ZnCa$_{3}$O$_{4}$ [Cmmm, orthorhombic], neutral vacant O site (next to 5 Ca and 1 Zn), calculated in a cell of 32 atoms / vdW-DF-C09 / calculated largest energy gap near the Fermi level 1.708 eV / calculated electronic gap between occupied and empty levels 1.708 eV
CaSr$_{5}$O$_{6}$ [C2/m, monoclinic], Y-for-Sr substitution (site 2 of 3), 20% Y substitution / WC / calculated largest energy gap near the Fermi level 3.196 eV / calculated electronic gap between occupied and empty levels 0.000 eV
AuLaS$_{2}$ [C2/m, monoclinic], Hf-for-La substitution, sublattice concentration 1/9 / r2SCAN+D3(BJ) / calculated largest energy gap near the Fermi level 1.408 eV / calculated electronic gap between occupied and empty levels 0.000 eV
Zn$_{3}$CdSe$_{4}$ [P-4m2, tetragonal], Sb-for-Zn substitution (site 1 of 2), 16.7% Sb substitution / hybrid DFT (HSE06) / calculated largest energy gap near the Fermi level 0.831 eV / calculated electronic gap between occupied and empty levels 0.000 eV; vs measured: Zn3CdSe4 (alloy, F-43m): band gap = 2.46 eV (film, 15 K, photoluminescence)
In$_{4}$Sc$_{3}$YN$_{8}$ [R3m, rhombohedral], O-for-N substitution (site 2 of 8), 12.5% O substitution / hybrid DFT (HSE06) / calculated largest energy gap near the Fermi level 0.580 eV / calculated electronic gap between occupied and empty levels 0.000 eV
In$_{3}$Sc$_{3}$Y$_{2}$N$_{8}$ [C2/m, monoclinic], Lu-for-Y substitution, sublattice concentration 1/4 / hybrid DFT (HSE06) / calculated largest energy gap near the Fermi level 2.552 eV / calculated electronic gap between occupied and empty levels 2.552 eV
RhTlCs$_{2}$Cl$_{6}$ [Fm-3m, cubic], Br-for-Cl substitution, sublattice concentration 1/24 / DFT-PBEsol / calculated largest energy gap near the Fermi level 1.371 eV / calculated electronic gap between occupied and empty levels 1.371 eV
Sn$_{3}$PO$_{4}$F$_{3}$ [P1, triclinic], S-for-O substitution (1-fold site), sublattice concentration 1/12 / DFT-PBEsol / calculated largest energy gap near the Fermi level 3.079 eV / calculated electronic gap between occupied and empty levels 3.079 eV; vs measured: undoped Sn3PO4F3 (R3): band gap = 4.31 eV (powder, 295 K, diffuse reflectance)